Computed values

rigid-ion Morse (force field) run on scheelite-type zirconium orthogermanate, -1.5% (001) biaxial strain (remark: without LO-TO splitting) finished: highest zone-center phonon = 940 cm-1 [experimental value: unstrained ZrGeO4 (I41/a): highest zone-centre phonon 802 cm⁻¹ (powder, Raman spectroscopy)]
LDA run on Cd2SSe (space group I4_1/amd), +1.5% (001) biaxial strain finished: volume = 20.9 Å³/atom